Compound, Symmetry, System, observed, Theory, Remark, Result
SrCaZrMnO6, Pmmm, -, -, PBEsol, -, atomic volume 12 Å^3/atom
Th5Sn3, P63/mcm, -, volume 30.53 Å³/atom (diffraction), PBEsol, -, atomic volume 30 Å^3/atom
ScBi2FeO6, R3, +2% biaxial strain in the (0001) plane, -, PBEsol, doubtful, electron band mass 3.78 m_0
CdIn2Te4, Fmm2, -, CdIn2Te4 (I-4): volume 34.10 Å³/atom (diffraction), PET-MAD-S 1.6 (machine-learned potential), -, atomic volume 36 Å^3/atom
Au4VO4, I-4, on the lattice of Ag4VO4, -, PBEsol, -, electronic density of states near the Fermi level (within about 0.2 eV) 0.401 states/eV per atom
ordered GaP0.6As0.4, Imm2, -, -, GFN1-xTB (tight binding), -, lowest optical phonon frequency at Γ (imaginary shown as negative) 59.65 cm-1
Cd2InPO2, I4/mmm, -, -, revTPSS, doubtful: it includes the strain energy of another functional's geometry, enthalpy of formation -0.5 eV atom⁻¹
CoPd, P-6m2, -0.75% uniaxial strain along [0001], -, PBEsol, -, lattice constant a 2.658 Å; cell length c 4.155 Å; density 10.80 g/cm^3; mean nearest-neighbor separation 2.583 Å; distance from palladium to the closest atom in its first coordination shell 2.583 Å; largest Pd–ligand distance in the first coordination shell 2.658 Å
InGaAl2N4, P1, -, -, LDA, doubtful: it includes the strain energy of another functional's geometry, enthalpy of formation -1.1 eV atom⁻¹
Ag5CuSn2, Pm, -, -, r²SCAN+SOC, -, electronic density of states near the Fermi level (within about 0.2 eV) 0.260 states/eV per atom
MgAl2O4 spinel, Fd-3m, -, "density 3.6 g/cm³, a = 8.08 Å", PBEsol, -, "density 3.549 g/cm^3; mean nearest-neighbor separation 1.926 Å; lattice constant a 8.106 Å; ⟨d_NN⟩ (Mg site, 4-fold coordination) 1.944 Å"
PbGeSSe, Pmc21, -, -, MACE-MPA-0 (machine-learned potential), -, polycrystalline shear modulus in the Voigt-Reuss-Hill approximation 13.60 GPa; isotropic Young's modulus in the Voigt–Reuss–Hill (VRH) scheme 34.85 GPa; frequency of the highest optical mode at Γ in the computed cell 274.5 cm-1; VRH Poisson's ratio 0.281; longitudinal wave velocity of the polycrystalline aggregate 2.668 km s⁻¹; aggregate shear-wave velocity V_S 1.473 km s⁻¹
NbMoN2, P-6m2, at 10 GPa, -, r²SCAN, -, lattice constant a 2.885 Å; cell length c 11.23 Å; density 8.898 g/cm^3; mean nearest-neighbor separation 2.172 Å; distance from molybdenum to the closest atom in its first coordination shell 2.154 Å; largest Mo–ligand distance in the first coordination shell 2.160 Å
SbAlP2, P-4m2, -, -, PBEsol, -, atomic volume 24 Å^3/atom
ordered MoS1.5Se0.5, -, 2D slab, -, MS2, doubtful, E_vac − E_CBM 5.4 eV
B3AlN2P2, P3m1, -, -, r²SCAN, doubtful, electron band mass 0.32 m_0
Ga3AlO6, Cm, "+2% uniaxial strain along [001], other dimensions held", -, SevenNet-0+D3(BJ) (machine-learned potential), -, E(ε) − E(0) 3.922 meV per atom; uniaxial stress σ (positive in tension) 5.958 GPa
Bi3InS3Se3, R3m, "+2% biaxial strain in the (001) plane, other dimensions held", -, PBE0, -, calculated band gap E_g 1.5 eV
ordered Sn0.4Ge0.3Si0.3, Imm2, -, -, PBE, -, lattice constant a 4.243 Å; unit cell dimension b 4.269 Å; cell length c 30.32 Å; density 4.698 g/cm^3; mean nearest-neighbor separation 2.567 Å
ordered ScTa0.5Nb0.5N2, P3m1, -, -, PBE, -, lattice constant a 3.088 Å; cell length c 21.24 Å; density 7.949 g/cm^3; mean nearest-neighbor separation 2.206 Å; distance from scandium to the closest atom in its first coordination shell 2.191 Å; largest Sc–ligand distance in the first coordination shell 2.257 Å
Mn3PO7, R3m, -, -, r²SCAN, without LO-TO splitting, ω_max(Γ) 1038 cm-1
PdIn, Pm-3m, +2% biaxial strain in the (001) plane, -, PBE, -, electronic density of states near the Fermi level (within about 0.2 eV) 0.394 states/eV per atom; E(ε) − E(0) 3.735 meV per atom; ⟨σ_∥⟩ (tension positive) 1.896 GPa
Sr3In3Si2TaO14, P321, -, -, PBEsol, -, lowest optical phonon frequency at Γ (imaginary shown as negative) -88.65 cm-1
GeSb2Se2Te2, Imm2, -, -, PET-OMAD-S (machine-learned potential), without LO-TO splitting, ω_max(Γ) 205 cm-1
W2MoS5Se, -, 2D slab, -, HSE06@PBE, doubtful, E_vac − E_CBM 3.5 eV
O3-KCrS2, -, -, volume 19.99 Å³/atom (diffraction), PBEsol, -, atomic volume 20 Å^3/atom
MgNiZn, Imma, -2.25% uniaxial strain along [100], -, PBEsol, -, largest Zn–ligand distance in the first coordination shell 2.444 Å; mean transverse normal strain 0.589 %
WHfCSi, R3m, -, -, PBE, -, atomic volume 14 Å^3/atom
Pt3Au5, P4mm, -, -, EAM (force field), -, atomic volume 16 Å^3/atom
TiSiO4, Cmmm, -, -, r²SCAN, -, electron band mass 0.91 m_0
Cr2SbTe2, P63/mmc, -, -, rev-vdW-DF2, -, electronic density of states near the Fermi level (within about 0.2 eV) 0.366 states/eV per atom; spin polarization ratio near the Fermi energy 54.82 %; largest on-site spin moment 2.809 Bohr magnetons
MnSnNP, P3m1, -, -, PBEsol, -, electronic density of states near the Fermi level (within about 0.2 eV) 0.513 states/eV per atom; average v_F 3.061 10⁵ m/s; spin polarization ratio near the Fermi energy -24.87 %; largest on-site spin moment 2.033 Bohr magnetons